Relaxed structures from a DFT study of Sc on Si's site in Si2CN4 (Aea2)

They can include metastable forms and reference structures, such as a clean host or a free molecule. Learned potentials proposed many of the starting structures, and made any amorphous part.

A periodic cell (12 C, 48 N, 1 Sc and 23 Si atoms, charge -2, net moment 1 μB), relaxed in HSE06 with forces of up to 0.62 eV/Å left:
84
Lattice="10.9346 0 0 5.4673 -6.963 -7.2743 5.4673 6.963 -7.2743" pbc="T T T"
C 21.308 -0.198 -14.309
C 16.421 0.038 -14.341
N 19.346 -1.171 -11.913
C 19.142 0.011 -11.889
N 13.946 -1.131 -11.819
C 13.723 0.054 -11.802
N 18.914 1.184 -11.793
N 13.484 1.223 -11.744
Si 7.729 -4.16 -9.742
Si 13.182 -4.134 -9.706
Si 15.955 -2.917 -9.692
Si 10.443 -2.793 -9.715
Si 16.946 2.757 -9.694
Si 11.478 2.866 -9.717
Si 14.241 4.144 -9.693
Si 8.715 4.129 -9.65
N 10.805 -1.15 -9.518
C 16.448 -0.074 -9.462
C 10.961 0.038 -9.513
N 16.589 1.122 -9.452
N 11.115 1.227 -9.46
N 16.305 -1.261 -9.424
N 17.137 -3.946 -9.134
N 11.677 -3.735 -8.951
N 8.945 -3.18 -8.976
N 14.426 -3.243 -8.924
N 7.522 3.12 -8.925
N 12.982 3.222 -8.948
N 15.734 3.716 -8.945
N 10.249 3.79 -8.926
Si 11.501 -4.099 -7.273
Si 8.765 -2.832 -7.285
Si 14.197 -2.759 -7.263
N 13.572 -1.165 -7.258
Si 13.152 2.853 -7.279
Si 15.937 4.116 -7.277
Si 10.421 4.177 -7.264
Sc 5.768 -4.59 -7.168
C 13.548 0.026 -7.161
Si 7.708 2.804 -7.245
N 15.237 -6.126 -7.1
N 11.094 -5.735 -7.058
N 8.487 -1.15 -7.139
C 8.312 0.024 -7.054
N 13.503 1.221 -7.03
N 5.505 5.675 -6.97
N 10.814 5.809 -7.034
N 8.157 1.212 -6.922
N 14.396 3.79 -6.552
N 7.638 -3.759 -6.512
N 12.998 -3.766 -6.503
N 10.315 -3.115 -6.535
N 6.18 3.093 -6.524
N 11.643 3.216 -6.52
N 8.898 3.84 -6.526
N 15.632 -2.913 -6.433
Si 7.664 -4.114 -4.896
Si 14.257 4.16 -4.886
Si 13.144 -4.139 -4.833
Si 10.414 -2.813 -4.844
Si 4.89 -2.723 -4.8
Si 6.052 2.835 -4.841
Si 11.518 2.834 -4.84
Si 8.778 4.205 -4.845
N 10.786 -1.18 -4.551
C 10.98 0.002 -4.619
N 11.174 1.184 -4.642
C 5.448 0.05 -4.453
N 5.716 1.215 -4.53
N 5.176 -1.109 -4.308
N 13.072 3.163 -4.164
N 11.622 -3.794 -4.087
N 6.157 -3.696 -4.101
N 8.907 -3.164 -4.085
N 7.553 3.244 -4.097
N 4.827 3.803 -4.116
N 10.281 3.795 -4.124
N 3.401 -3.19 -4.035
N 7.962 1.159 -2.315
C 2.792 -0.022 -2.185
C 8.228 -0.004 -2.227
N 2.747 1.173 -2.246
N 2.843 -1.221 -2.077
N 8.475 -1.175 -2.122

A periodic cell (12 C, 48 N, 1 Sc and 23 Si atoms, charge +1), relaxed in DD-RSH-CAM with forces of up to 0.14 eV/Å left:
84
Lattice="10.9346 0 0 5.4673 -6.963 -7.2743 5.4673 6.963 -7.2743" pbc="T T T"
C 16.419 0.024 -14.316
N 19.172 1.243 -12.018
C 13.66 0.009 -11.853
C 19.18 0.052 -11.924
N 13.319 1.158 -11.864
N 13.974 -1.143 -11.822
N 19.219 -1.134 -11.807
N 10.208 -3.094 -11.304
N 17.093 3.063 -11.311
Si 7.783 -4.335 -9.704
Si 16.928 2.619 -9.651
Si 11.456 2.829 -9.671
Si 14.226 4.147 -9.662
Si 13.082 -4.148 -9.65
Si 15.86 -3.034 -9.631
Si 10.343 -2.777 -9.618
Si 8.687 4.047 -9.579
N 16.645 0.913 -9.466
N 11.185 1.178 -9.46
N 10.616 -1.135 -9.36
C 16.562 -0.281 -9.408
C 10.901 0.021 -9.427
N 16.493 -1.488 -9.313
N 17.026 -4.392 -8.981
N 11.597 -3.72 -8.89
N 8.83 -3.244 -8.877
N 7.48 3.05 -8.866
N 12.95 3.274 -8.916
N 15.71 3.636 -8.915
N 10.219 3.718 -8.872
N 14.369 -3.286 -8.846
N 16.336 -5.603 -8.535
N 16.36 6.053 -7.664
N 13.672 -1.044 -7.263
Si 15.918 4.249 -7.339
Si 11.452 -4.113 -7.22
Si 8.716 -2.821 -7.196
Si 14.117 -2.676 -7.224
Si 7.664 2.81 -7.172
Si 13.178 2.937 -7.245
Si 10.414 4.165 -7.224
C 13.639 0.14 -7.138
N 11.169 -5.767 -6.996
N 8.373 -1.163 -7.008
C 8.137 0.002 -6.951
N 13.605 1.326 -6.99
N 10.736 5.813 -7.05
Sc 5.772 -4.446 -6.79
N 7.893 1.172 -6.85
N 12.93 -3.661 -6.455
N 10.243 -3.172 -6.462
N 11.674 3.26 -6.459
N 6.186 3.409 -6.454
N 8.919 3.762 -6.454
N 14.406 3.972 -6.518
N 7.58 -3.775 -6.411
N 15.544 -2.927 -6.354
Si 7.698 -4.107 -4.771
Si 13.156 -4.111 -4.814
Si 10.444 -2.863 -4.785
Si 11.499 2.773 -4.823
Si 5.969 2.947 -4.801
Si 8.751 4.152 -4.784
Si 14.18 4.219 -4.804
Si 4.858 -2.632 -4.711
N 5.587 1.309 -4.655
C 11.024 -0.062 -4.61
N 11.214 1.116 -4.648
N 10.848 -1.239 -4.517
C 5.406 0.141 -4.522
N 5.22 -1.028 -4.342
N 6.118 -3.721 -4.094
N 8.937 -3.216 -4.024
N 3.38 -3.148 -3.976
N 12.998 3.18 -4.046
N 7.476 3.269 -4.03
N 10.229 3.65 -4.03
N 2.837 1.053 -2.299
N 8.504 -1.155 -2.179
C 2.849 -0.133 -2.154
C 8.176 -0.006 -2.227
N 7.864 1.145 -2.234
N 2.844 -1.302 -1.953
C 11.016 0.151 -0.908

A periodic cell (12 C, 48 N, 1 Sc and 23 Si atoms, net moment 1 μB), relaxed in DD-RSH-CAM with forces of up to 0.10 eV/Å left:
84
Lattice="10.9346 0 0 5.4673 -6.963 -7.2743 5.4673 6.963 -7.2743" pbc="T T T"
C 16.391 0.034 -14.342
N 19.397 -1.153 -11.985
N 13.799 -1.149 -11.929
C 13.641 0.033 -11.87
C 19.169 0.019 -11.948
N 18.96 1.189 -11.889
N 13.456 1.208 -11.78
Si 7.698 -4.113 -9.729
Si 13.175 -4.138 -9.671
Si 10.436 -2.792 -9.69
Si 15.879 -2.796 -9.727
Si 16.983 2.781 -9.711
Si 11.462 2.852 -9.7
Si 14.23 4.156 -9.665
Si 8.722 4.166 -9.646
N 10.741 -1.141 -9.494
N 16.083 -1.14 -9.48
C 10.946 0.033 -9.495
C 16.408 -0.001 -9.501
N 16.73 1.146 -9.478
N 11.148 1.208 -9.461
N 17.129 -3.715 -9.112
N 11.674 -3.729 -8.929
N 8.948 -3.213 -8.941
N 14.42 -3.243 -8.894
N 7.504 3.208 -8.9
N 12.96 3.257 -8.934
N 15.71 3.638 -8.927
N 10.239 3.788 -8.92
Sc 5.854 -4.304 -7.253
Si 11.489 -4.115 -7.259
Si 8.77 -2.855 -7.255
Si 14.154 -2.735 -7.251
Si 7.727 2.764 -7.257
Si 13.114 2.848 -7.274
Si 15.9 3.864 -7.271
Si 10.4 4.181 -7.259
N 13.583 -1.146 -7.22
C 13.531 0.038 -7.155
N 5.591 5.504 -7.203
N 11.117 -5.754 -7.058
N 8.39 -1.211 -7.063
C 8.272 -0.031 -7.085
N 8.164 1.159 -7.066
N 13.466 1.225 -7.059
C 16.099 6.628 -7.057
N 10.728 5.821 -7.036
N 15.743 -6.173 -6.943
N 7.638 -3.813 -6.46
N 12.986 -3.759 -6.497
N 10.299 -3.144 -6.506
N 6.198 3.028 -6.472
N 11.638 3.253 -6.505
N 14.395 3.74 -6.521
N 8.891 3.788 -6.512
N 15.593 -2.935 -6.411
Si 8.735 4.185 -4.851
Si 14.246 4.155 -4.859
Si 7.707 -4.096 -4.813
Si 13.158 -4.123 -4.833
Si 10.433 -2.778 -4.836
Si 4.897 -2.731 -4.774
Si 6.04 2.792 -4.776
Si 11.485 2.861 -4.837
N 10.79 -1.141 -4.594
C 10.96 0.04 -4.629
N 11.128 1.22 -4.616
N 5.251 -1.136 -4.35
C 5.469 0.027 -4.423
N 5.687 1.198 -4.428
N 6.157 -3.732 -4.099
N 11.649 -3.75 -4.082
N 8.933 -3.15 -4.051
N 7.542 3.217 -4.064
N 13.035 3.195 -4.138
N 4.819 3.801 -4.097
N 10.245 3.829 -4.126
N 3.417 -3.192 -4.021
N 2.909 -1.157 -2.15
C 2.706 0.017 -2.173
C 8.279 0.006 -2.17
N 8.022 1.167 -2.2
N 8.564 -1.154 -2.081
N 2.478 1.19 -2.137

A periodic cell (12 C, 48 N, 1 Sc and 23 Si atoms, charge -1), relaxed in DD-RSH-CAM with forces of up to 0.17 eV/Å left:
84
Lattice="10.9346 0 0 5.4673 -6.963 -7.2743 5.4673 6.963 -7.2743" pbc="T T T"
C 16.386 0.033 -14.367
C 10.736 -0.278 -14.09
N 19.39 -1.159 -11.96
N 13.866 -1.128 -11.904
C 13.665 0.049 -11.866
C 19.147 0.01 -11.948
N 18.888 1.17 -11.888
N 13.466 1.221 -11.777
Si 7.706 -4.144 -9.757
Si 13.18 -4.127 -9.684
Si 10.428 -2.804 -9.71
Si 15.914 -2.84 -9.726
Si 16.945 2.782 -9.709
Si 11.46 2.853 -9.717
Si 8.701 4.136 -9.656
Si 14.23 4.159 -9.673
N 16.225 -1.2 -9.473
N 10.742 -1.149 -9.521
C 10.939 0.027 -9.53
C 16.426 -0.03 -9.519
N 16.626 1.144 -9.521
N 11.135 1.203 -9.498
N 17.124 -3.828 -9.144
N 8.936 -3.219 -8.956
N 11.674 -3.725 -8.943
N 14.427 -3.224 -8.911
N 7.494 3.163 -8.913
N 12.955 3.255 -8.949
N 15.706 3.676 -8.936
N 10.223 3.767 -8.933
Si 11.493 -4.115 -7.274
Si 8.763 -2.865 -7.27
Si 14.159 -2.728 -7.262
Si 7.703 2.755 -7.257
Si 13.119 2.861 -7.288
Si 15.925 3.995 -7.267
Si 10.386 4.175 -7.277
Sc 5.825 -4.343 -7.227
N 13.558 -1.145 -7.249
C 13.504 0.038 -7.175
N 11.122 -5.756 -7.079
N 8.418 -1.211 -7.086
C 8.291 -0.031 -7.091
N 8.181 1.157 -7.054
N 13.428 1.223 -7.072
N 10.714 5.822 -7.07
N 5.551 5.528 -7.004
N 5.048 -6.099 -6.603
N 7.64 -3.813 -6.47
N 12.984 -3.752 -6.508
N 10.296 -3.152 -6.52
N 6.176 2.995 -6.504
N 11.629 3.255 -6.519
N 14.39 3.744 -6.537
N 8.88 3.789 -6.521
N 15.597 -2.89 -6.425
Si 11.487 2.858 -4.853
Si 8.738 4.198 -4.859
Si 14.248 4.157 -4.884
Si 7.702 -4.091 -4.828
Si 13.145 -4.14 -4.845
Si 10.428 -2.786 -4.847
Si 4.886 -2.728 -4.785
Si 6.043 2.789 -4.81
C 10.96 0.034 -4.656
N 11.142 1.211 -4.652
N 10.778 -1.145 -4.62
C 5.46 0.025 -4.418
N 5.743 1.18 -4.44
N 5.177 -1.127 -4.324
N 13.031 3.2 -4.158
N 6.165 -3.702 -4.105
N 11.641 -3.748 -4.087
N 8.93 -3.148 -4.064
N 7.541 3.232 -4.079
N 4.808 3.77 -4.11
N 10.246 3.815 -4.133
N 3.41 -3.216 -4.032
N 2.608 1.17 -2.254
C 2.733 -0.015 -2.222
C 8.271 0.018 -2.192
N 8.04 1.186 -2.212
N 2.853 -1.2 -2.143
N 8.504 -1.151 -2.133

A periodic cell (12 C, 48 N, 1 Sc and 23 Si atoms, charge -2, net moment 1 μB), relaxed in DD-RSH-CAM with forces of up to 0.12 eV/Å left:
84
Lattice="10.9346 0 0 5.4673 -6.963 -7.2743 5.4673 6.963 -7.2743" pbc="T T T"
C 16.414 0.031 -14.355
N 19.376 -1.163 -11.945
N 13.898 -1.133 -11.873
C 19.156 0.009 -11.926
C 13.714 0.05 -11.841
N 13.527 1.222 -11.764
N 18.916 1.173 -11.846
Si 7.719 -4.13 -9.729
Si 13.18 -4.14 -9.69
Si 15.936 -2.885 -9.687
Si 10.447 -2.795 -9.704
Si 16.953 2.775 -9.688
Si 11.477 2.863 -9.702
Si 14.237 4.146 -9.679
Si 8.719 4.144 -9.642
N 16.218 -1.212 -9.46
N 10.792 -1.145 -9.525
C 10.966 0.034 -9.525
C 16.434 -0.046 -9.487
N 16.651 1.131 -9.472
N 11.136 1.214 -9.483
N 17.148 -3.854 -9.122
N 8.959 -3.189 -8.953
N 11.68 -3.731 -8.933
N 14.421 -3.248 -8.908
N 7.508 3.174 -8.902
N 12.971 3.241 -8.929
N 15.717 3.686 -8.926
N 10.238 3.772 -8.907
Si 11.5 -4.11 -7.261
Si 8.783 -2.825 -7.265
Si 13.136 2.841 -7.269
Si 15.921 4.065 -7.259
Si 10.414 4.172 -7.252
N 15.347 -6.156 -7.197
Sc 5.79 -4.56 -7.166
Si 14.187 -2.771 -7.248
N 13.603 -1.168 -7.245
C 13.537 0.014 -7.167
Si 7.705 2.8 -7.239
N 11.124 -5.756 -7.075
N 8.552 -1.138 -7.142
C 8.335 0.024 -7.09
N 13.449 1.2 -7.061
C 15.861 6.716 -7.078
N 8.137 1.198 -6.998
N 10.768 5.814 -7.048
N 5.462 5.619 -6.943
N 12.986 -3.761 -6.489
N 7.645 -3.713 -6.478
N 10.318 -3.142 -6.508
N 6.187 3.08 -6.502
N 11.642 3.232 -6.5
N 14.395 3.735 -6.527
N 8.9 3.812 -6.508
N 15.601 -2.954 -6.405
Si 7.674 -4.109 -4.879
Si 14.258 4.154 -4.877
Si 13.154 -4.138 -4.826
Si 10.421 -2.805 -4.827
Si 4.896 -2.736 -4.787
Si 6.048 2.82 -4.822
Si 11.508 2.847 -4.824
Si 8.76 4.202 -4.837
N 10.779 -1.159 -4.586
C 10.974 0.017 -4.631
N 11.171 1.192 -4.639
C 5.454 0.042 -4.466
N 5.705 1.205 -4.508
N 5.199 -1.114 -4.36
N 11.643 -3.766 -4.071
N 6.17 -3.683 -4.074
N 8.926 -3.174 -4.061
N 7.542 3.243 -4.077
N 13.058 3.189 -4.146
N 4.822 3.788 -4.1
N 10.259 3.795 -4.11
N 3.417 -3.209 -4.013
N 7.955 1.152 -2.307
C 2.777 -0.001 -2.195
C 8.233 -0.002 -2.227
N 2.666 1.182 -2.227
N 2.891 -1.189 -2.124
N 8.49 -1.165 -2.133

A periodic cell (12 C, 48 N, 1 Sc and 23 Si atoms, net moment 1 μB), relaxed in DD-RSH-CAM with forces of up to 0.17 eV/Å left:
84
Lattice="10.9346 0 0 5.4673 -6.963 -7.2743 5.4673 6.963 -7.2743" pbc="T T T"
C 16.388 0.038 -14.361
C 10.743 -0.336 -14.17
N 19.41 -1.148 -11.994
C 19.156 0.019 -11.958
N 13.839 -1.134 -11.922
C 13.65 0.046 -11.88
N 18.917 1.182 -11.899
N 13.435 1.216 -11.805
Si 7.713 -4.141 -9.751
Si 13.183 -4.128 -9.675
Si 10.431 -2.794 -9.701
Si 15.912 -2.84 -9.722
Si 16.962 2.764 -9.724
Si 11.451 2.854 -9.715
Si 8.699 4.146 -9.656
Si 14.221 4.161 -9.68
N 16.233 -1.205 -9.463
N 10.743 -1.144 -9.513
C 10.94 0.032 -9.519
C 16.436 -0.037 -9.514
N 16.638 1.137 -9.52
N 11.136 1.208 -9.489
N 17.126 -3.828 -9.129
N 8.939 -3.212 -8.954
N 12.947 3.267 -8.951
N 11.674 -3.727 -8.943
N 14.432 -3.233 -8.902
N 7.493 3.168 -8.91
N 15.697 3.64 -8.943
N 10.219 3.777 -8.932
Si 11.492 -4.113 -7.272
Si 8.771 -2.85 -7.271
Si 14.155 -2.719 -7.262
Si 7.72 2.763 -7.258
Si 13.105 2.859 -7.292
Si 15.891 3.874 -7.287
Si 10.391 4.185 -7.277
Sc 5.853 -4.289 -7.224
N 13.568 -1.136 -7.249
C 13.514 0.047 -7.176
N 5.582 5.506 -7.225
N 11.128 -5.752 -7.069
N 8.415 -1.203 -7.08
C 8.274 -0.026 -7.081
N 13.447 1.233 -7.073
N 10.714 5.828 -7.065
N 8.144 1.162 -7.038
N 5.018 -6.174 -6.623
N 7.639 -3.8 -6.473
N 12.987 -3.748 -6.509
N 10.297 -3.146 -6.519
N 6.191 3.045 -6.48
N 11.63 3.26 -6.517
N 14.387 3.749 -6.533
N 8.886 3.794 -6.519
N 15.594 -2.902 -6.419
Si 11.487 2.857 -4.852
Si 8.743 4.193 -4.854
Si 14.244 4.161 -4.868
Si 7.701 -4.084 -4.827
Si 13.146 -4.126 -4.846
Si 10.428 -2.778 -4.848
Si 4.885 -2.718 -4.778
Si 6.047 2.795 -4.782
N 10.78 -1.143 -4.604
C 10.963 0.036 -4.649
N 11.146 1.213 -4.647
N 5.728 1.189 -4.456
C 5.457 0.031 -4.42
N 5.189 -1.122 -4.318
N 13.029 3.208 -4.15
N 11.639 -3.75 -4.092
N 6.157 -3.71 -4.109
N 8.928 -3.147 -4.064
N 7.547 3.228 -4.069
N 4.815 3.79 -4.108
N 10.249 3.816 -4.127
N 3.408 -3.202 -4.031
C 2.731 -0.009 -2.212
C 8.288 0.015 -2.178
N 2.605 1.175 -2.238
N 8.048 1.18 -2.201
N 2.84 -1.196 -2.127
N 8.554 -1.149 -2.097

A periodic cell (12 C, 48 N and 24 Si atoms), relaxed in HSE06 with forces of up to 0.20 eV/Å left:
84
Lattice="10.9346 0 0 5.4673 -6.963 -7.2743 5.4673 6.963 -7.2743" pbc="T T T"
C 10.927 0.007 -14.317
C 16.401 0.005 -14.319
N 19.33 -1.19 -11.869
C 13.674 0.003 -11.883
C 19.136 -0.008 -11.884
N 13.47 1.185 -11.872
N 13.877 -1.177 -11.841
N 18.942 1.175 -11.849
Si 7.676 -4.152 -9.695
Si 13.129 -4.151 -9.702
Si 10.405 -2.82 -9.7
Si 15.874 -2.834 -9.693
Si 11.463 2.818 -9.69
Si 16.933 2.804 -9.69
Si 8.725 4.138 -9.691
Si 14.202 4.14 -9.687
N 10.753 -1.184 -9.47
C 10.928 0.002 -9.475
C 16.397 -0.013 -9.462
N 16.226 -1.201 -9.441
N 11.1 1.188 -9.431
N 16.566 1.173 -9.432
N 11.627 -3.769 -8.937
N 17.097 -3.792 -8.944
N 8.896 -3.188 -8.943
N 14.364 -3.217 -8.943
N 7.515 3.162 -8.944
N 12.979 3.175 -8.942
N 10.244 3.786 -8.941
N 15.714 3.768 -8.942
Si 5.985 -4.14 -7.267
Si 11.459 -4.14 -7.265
Si 8.721 -2.819 -7.27
Si 14.19 -2.824 -7.276
Si 7.677 2.816 -7.266
Si 13.146 2.812 -7.267
Si 10.41 4.15 -7.267
Si 15.883 4.148 -7.273
N 13.769 -1.2 -7.076
C 13.655 -0.005 -7.058
N 5.578 -5.762 -7.015
N 11.074 -5.767 -7.022
N 8.334 -1.19 -7.035
C 8.201 0.002 -7.038
N 8.068 1.193 -6.994
N 13.537 1.188 -6.993
N 5.329 5.778 -7.025
N 10.793 5.778 -7.017
N 7.502 -3.786 -6.519
N 12.976 -3.79 -6.514
N 10.239 -3.171 -6.517
N 15.708 -3.157 -6.517
N 6.163 3.182 -6.52
N 11.629 3.176 -6.523
N 8.894 3.791 -6.522
N 14.368 3.784 -6.526
Si 14.202 4.138 -4.85
Si 13.129 -4.156 -4.839
Si 7.659 -4.144 -4.843
Si 4.924 -2.81 -4.838
Si 10.396 -2.821 -4.838
Si 6.009 2.817 -4.849
Si 11.469 2.812 -4.849
Si 8.742 4.152 -4.846
N 10.757 -1.192 -4.571
C 5.458 0 -4.611
C 10.94 -0.008 -4.612
N 5.68 1.177 -4.625
N 11.123 1.176 -4.603
N 5.235 -1.178 -4.547
N 6.149 -3.772 -4.09
N 11.615 -3.79 -4.092
N 3.416 -3.193 -4.091
N 8.881 -3.185 -4.089
N 7.514 3.199 -4.097
N 12.979 3.182 -4.095
N 4.775 3.76 -4.096
N 10.248 3.768 -4.092
N 2.871 -1.2 -2.153
C 2.73 -0.01 -2.195
C 8.189 -0.013 -2.195
N 2.588 1.18 -2.188
N 7.975 1.165 -2.218
N 8.398 -1.193 -2.123

A periodic cell (12 C, 48 N and 24 Si atoms), relaxed in DD-RSH-CAM with forces of up to 0.13 eV/Å left:
84
Lattice="10.9346 0 0 5.4673 -6.963 -7.2743 5.4673 6.963 -7.2743" pbc="T T T"
C 10.934 0.001 -14.333
C 16.401 -0.006 -14.335
N 13.872 -1.176 -11.882
N 19.34 -1.178 -11.888
C 13.669 -0.001 -11.91
C 19.134 -0.005 -11.904
N 13.466 1.173 -11.898
N 18.929 1.169 -11.879
Si 7.672 -4.151 -9.681
Si 13.133 -4.153 -9.685
Si 10.404 -2.824 -9.682
Si 15.869 -2.828 -9.681
Si 11.465 2.813 -9.677
Si 16.933 2.806 -9.677
Si 8.728 4.139 -9.678
Si 14.201 4.139 -9.677
N 10.738 -1.18 -9.479
N 16.195 -1.185 -9.461
C 10.933 -0.004 -9.488
C 16.397 -0.01 -9.481
N 11.127 1.172 -9.457
N 16.597 1.165 -9.459
N 11.635 -3.759 -8.919
N 17.105 -3.759 -8.92
N 8.903 -3.211 -8.921
N 14.37 -3.227 -8.922
N 7.502 3.191 -8.92
N 12.971 3.195 -8.92
N 10.232 3.754 -8.922
N 15.704 3.75 -8.921
Si 11.46 -4.152 -7.255
Si 5.995 -4.143 -7.253
Si 8.732 -2.821 -7.257
Si 14.191 -2.823 -7.26
Si 7.671 2.814 -7.252
Si 13.141 2.815 -7.252
Si 10.407 4.14 -7.256
Si 15.874 4.143 -7.257
N 8.392 -1.178 -7.055
N 13.822 -1.184 -7.068
C 8.202 -0.001 -7.057
C 13.662 -0.003 -7.066
N 5.638 -5.783 -7.041
N 11.116 -5.792 -7.044
N 8.012 1.175 -7.019
N 13.499 1.179 -7.023
N 10.75 5.779 -7.038
N 16.224 5.784 -7.039
N 7.5 -3.759 -6.497
N 12.966 -3.77 -6.499
N 10.232 -3.208 -6.495
N 15.696 -3.198 -6.5
N 6.168 3.202 -6.496
N 11.635 3.196 -6.495
N 8.903 3.759 -6.497
N 14.37 3.762 -6.496
Si 13.132 -4.154 -4.831
Si 7.666 -4.146 -4.831
Si 4.93 -2.823 -4.829
Si 10.403 -2.822 -4.828
Si 6.001 2.813 -4.831
Si 11.469 2.81 -4.829
Si 8.735 4.145 -4.831
Si 14.2 4.142 -4.829
N 5.247 -1.178 -4.6
N 10.738 -1.181 -4.61
C 5.463 -0.005 -4.635
C 10.933 -0.006 -4.633
N 5.678 1.166 -4.628
N 11.129 1.17 -4.615
N 6.165 -3.761 -4.07
N 11.632 -3.766 -4.069
N 3.428 -3.214 -4.07
N 8.897 -3.204 -4.072
N 7.501 3.207 -4.074
N 12.97 3.201 -4.071
N 4.767 3.749 -4.073
N 10.235 3.75 -4.073
N 2.913 -1.185 -2.18
N 8.413 -1.183 -2.162
C 2.729 -0.007 -2.21
C 8.197 -0.01 -2.21
N 2.543 1.17 -2.199
N 7.98 1.161 -2.219

A periodic cell (12 C, 48 N, 1 Sc and 23 Si atoms, charge +1, net moment 2 μB), relaxed in HSE06 with forces of up to 0.15 eV/Å left:
84
Lattice="10.9346 0 0 5.4673 -6.963 -7.2743 5.4673 6.963 -7.2743" pbc="T T T"
C 16.391 0.04 -14.348
C 10.756 -0.339 -14.137
N 13.836 -1.15 -11.893
N 19.323 -1.181 -11.942
C 19.124 0.004 -11.917
N 18.924 1.183 -11.851
C 13.663 0.038 -11.84
N 13.469 1.217 -11.737
Si 7.748 -4.165 -9.773
Si 15.862 -2.771 -9.757
Si 16.986 2.798 -9.751
Si 13.173 -4.152 -9.703
Si 10.446 -2.774 -9.72
Si 11.462 2.857 -9.733
Si 8.724 4.143 -9.681
Si 14.232 4.159 -9.698
N 10.701 -1.133 -9.465
C 10.913 0.047 -9.487
C 16.464 -0.016 -9.465
N 16.696 1.148 -9.521
N 11.115 1.228 -9.462
N 16.216 -1.188 -9.347
N 17.17 -3.673 -9.106
N 11.677 -3.721 -8.961
N 8.951 -3.249 -8.972
N 12.969 3.244 -8.975
N 15.713 3.637 -8.964
N 10.245 3.813 -8.959
N 14.44 -3.261 -8.927
N 7.52 3.166 -8.937
Si 11.502 -4.111 -7.286
Si 8.767 -2.875 -7.279
Si 14.165 -2.722 -7.279
N 13.542 -1.152 -7.302
Si 7.734 2.755 -7.277
Si 13.128 2.852 -7.308
Si 15.908 3.907 -7.305
Si 10.407 4.187 -7.29
Sc 5.841 -4.345 -7.18
C 13.532 0.04 -7.189
N 5.637 5.515 -7.233
N 11.104 -5.739 -7.074
N 8.331 -1.243 -7.111
C 8.244 -0.051 -7.098
N 8.159 1.148 -7.044
N 13.506 1.231 -7.049
N 10.736 5.819 -7.027
N 4.982 -6.19 -6.558
N 14.392 3.78 -6.56
N 7.648 -3.868 -6.497
N 13.015 -3.775 -6.535
N 10.31 -3.121 -6.546
N 15.628 -2.882 -6.452
N 6.198 3.034 -6.508
N 11.639 3.24 -6.543
N 8.892 3.796 -6.547
Si 13.158 -4.137 -4.866
Si 10.434 -2.767 -4.868
Si 11.499 2.855 -4.876
Si 8.752 4.189 -4.883
Si 14.249 4.157 -4.888
Si 7.711 -4.102 -4.828
Si 4.902 -2.708 -4.794
Si 6.05 2.808 -4.805
N 10.807 -1.137 -4.609
C 10.946 0.052 -4.625
N 11.083 1.244 -4.578
C 5.455 0.044 -4.404
N 5.675 1.22 -4.436
N 5.226 -1.125 -4.292
N 13.062 3.14 -4.168
N 11.643 -3.756 -4.125
N 6.153 -3.734 -4.14
N 3.407 -3.177 -4.065
N 8.924 -3.119 -4.095
N 7.569 3.206 -4.098
N 4.836 3.832 -4.131
N 10.282 3.86 -4.149
C 8.286 0.002 -2.159
N 8.018 1.168 -2.186
N 2.865 -1.178 -2.12
N 8.581 -1.16 -2.067
C 2.609 -0.017 -2.138
N 2.323 1.159 -2.078

A periodic cell (12 C, 48 N, 1 Sc and 23 Si atoms, charge +1, net moment 2 μB), relaxed in DD-RSH-CAM with forces of up to 0.18 eV/Å left:
84
Lattice="10.9346 0 0 5.4673 -6.963 -7.2743 5.4673 6.963 -7.2743" pbc="T T T"
C 16.39 0.039 -14.363
C 10.729 -0.355 -14.163
N 19.388 -1.157 -11.996
C 19.147 0.013 -11.955
N 13.861 -1.139 -11.896
C 13.664 0.041 -11.871
N 18.917 1.178 -11.888
N 13.446 1.211 -11.809
Si 7.789 -4.161 -9.785
Si 15.845 -2.763 -9.76
Si 13.177 -4.145 -9.686
Si 10.449 -2.775 -9.709
Si 16.971 2.781 -9.73
Si 11.449 2.858 -9.724
Si 8.705 4.136 -9.661
Si 14.224 4.157 -9.682
N 10.735 -1.133 -9.504
C 10.93 0.044 -9.515
C 16.485 -0.03 -9.483
N 16.685 1.132 -9.514
N 11.12 1.219 -9.49
N 16.285 -1.207 -9.401
N 17.173 -3.698 -9.101
N 8.947 -3.221 -8.954
N 12.947 3.263 -8.961
N 11.679 -3.721 -8.944
N 14.442 -3.25 -8.905
N 7.496 3.173 -8.913
N 15.697 3.621 -8.947
N 10.226 3.796 -8.939
Si 11.499 -4.117 -7.273
Si 8.784 -2.849 -7.261
Si 14.15 -2.718 -7.259
N 13.579 -1.138 -7.278
Si 7.722 2.758 -7.261
Si 13.105 2.854 -7.303
Si 15.891 3.861 -7.292
Si 10.393 4.191 -7.28
C 13.521 0.046 -7.192
N 5.583 5.496 -7.233
N 11.128 -5.752 -7.079
Sc 5.843 -4.317 -7.134
N 8.401 -1.212 -7.097
C 8.271 -0.032 -7.093
N 8.144 1.154 -7.05
N 13.448 1.229 -7.083
N 10.711 5.829 -7.06
N 4.99 -6.199 -6.605
N 7.64 -3.803 -6.477
N 12.996 -3.758 -6.514
N 10.308 -3.145 -6.52
N 6.195 3.041 -6.485
N 11.632 3.261 -6.525
N 14.386 3.741 -6.542
N 8.888 3.79 -6.527
N 15.596 -2.901 -6.42
Si 11.492 2.852 -4.87
Si 8.736 4.188 -4.868
Si 14.25 4.164 -4.884
Si 7.711 -4.088 -4.821
Si 13.152 -4.134 -4.849
Si 10.435 -2.775 -4.849
Si 4.886 -2.706 -4.771
Si 6.044 2.799 -4.79
N 10.786 -1.135 -4.612
C 10.962 0.042 -4.638
N 11.139 1.224 -4.607
C 5.456 0.04 -4.413
N 5.709 1.201 -4.439
N 5.199 -1.116 -4.315
N 13.039 3.195 -4.155
N 11.646 -3.75 -4.097
N 6.153 -3.719 -4.126
N 8.933 -3.144 -4.069
N 7.547 3.226 -4.073
N 4.814 3.796 -4.108
N 10.254 3.815 -4.131
N 3.406 -3.197 -4.037
C 2.646 -0.02 -2.187
C 8.291 0.008 -2.174
N 2.424 1.164 -2.169
N 8.052 1.174 -2.195
N 2.831 -1.188 -2.14
N 8.564 -1.153 -2.093
